DFT-r2SCAN gives the (10-11) surface of ZnS [R3m] a surface energy of 0.90 J/m^2.
DFT-HSE06 predicts that Ag3Zn8AuSc4O16 [P-3m1] has a calculated band gap with SOC of 2.61 eV.
DFT-r2SCAN gives platinum diphosphide [#58] an atomic volume of 16.1 Å³ per atom. When PtP2 (Pa-3) is measured, the volume is 15.40 Å³/atom (diffraction).
DFT-HSE06 gives ilmenite cadmium metastannate a calculated band gap E$_g$ of 2.78 eV. When it is measured, the band gap is 3.07 eV (ilmenite).
DFT-r2SCAN gives Ba4Zn4Ge19 [R3] a magnetic moment per atom of 0.00 μB/atom.
DFT-r2SCAN gives Ca$_7$Mg$_{10}$Al$_{16}$Te$_{40}$ [#146] a shear modulus μ of 16 GPa and a Young's modulus E of 39 GPa.
DFT-r2SCAN predicts that a (111)-oriented CuAgAl surface [#129] has a work function Φ of 4.23 eV.
r²SCAN+rVV10 gives Mg$_3$In$_7$Te$_8$ [#166] an E$_f$ of -0.50 eV/atom.